PBEsol run on Cu₃Zn [Pmmm, orthorhombic] (remark: doubtful) finished: mean Fermi velocity ⟨vF⟩ = 9.351 10⁵ m/s
HSE03 run on β-silicon nitride [P6₃/m, hexagonal], Oᵢ⁰, calculated in a cell of 28 atoms finished: calculated maximum bandgap in the neighbourhood of the Fermi energy = 5.008 eV, calculated highest occupied to lowest unoccupied eigenvalue gap = 5.008 eV; vs measured: undoped Si3N4 (amorphous): band gap = 5.0 eV (stoichiometric)
PBEsol+D3(BJ) run on (110)-oriented alpha-tin surface [Fd3̄m, cubic], 4.7 Å slab, dangling bonds saturated with H finished: calculated smallest direct gap = 1.455 eV; vs measured: bulk Sn (α, Fd-3m): band gap = 0.0 eV (0 K)
PBEsol run on corundum-type In2O3 [R-3c], (0001) surface, 9.7 Å film finished: electron affinity (EA) = 5.1 eV; vs measured: In2O3 (Ia-3): electron affinity = 4.5 eV
HSEsol run on chromium tribromide (CrBr₃) [R3̄, rhombohedral] finished: calculated energy gap = 2.8 eV; vs measured: optical gap = 1.68 eV (4.2 K, optical absorption)
PBEsol run on WSSe, V(S)⁰ (site 2 of 3) in a sheet, calculated in a cell of 27 atoms (remark: doubtful) finished: ionisation energy = 5.6 eV
PBE+D3(BJ) run on TiSnTaS6 [P3m1] finished: density of states within about 0.4 eV of the Fermi energy = 0.256 states/eV per atom
r2SCAN run on Sn2Si4C5Ge [P3m1] finished: cell parameter a = 3.356 angstrom, lattice parameter c = 16.90 angstrom
SevenNet-0 (machine-learned potential) run on Al₃In₅O₁₂ [P1, triclinic] finished: mean atomic volume = 11 Å3/atom
PBE run on hafnium titanate (HfTiO₄) [Pc, monoclinic] finished: formation energy from the elements = -3.3 eV per atom; vs measured: HfTiO4 (orthorhombic alpha-PbO2 type, disordered, Pbcn): formation enthalpy = -2034 kJ/mol (powder, 298 K, oxide-melt solution calorimetry with tabulated oxide enthalpies)
LDA run on BaPbTi₂O₆ [Imm2, orthorhombic] finished: mean atomic volume = 12 Å3/atom
PBEsol run on YScAl2O6 [Imm2] finished: electron effective mass = 1.43 mₑ
PBEsol run on Hf3ZrS8, sheet (remark: doubtful: it includes the strain energy of another functional's geometry) finished: formation energy from the elements = -1.6 eV per atom
PBEsol run on PtTe [R3̄m, rhombohedral] finished: density of states within about 0.4 eV of the Fermi energy = 0.453 states/eV per atom
r2SCAN run on LuNaSSe [I41md] finished: formation energy from the elements = -2.0 eV per atom
PBE run on La₃Rh₃SnSb₂ [Amm2, orthorhombic] finished: density of states within about 0.4 eV of the Fermi energy = 0.414 states/eV per atom, LaRhSn–LaRhSb mixing energy (P6̄2m endmembers as reference) = -18.39 meV per atom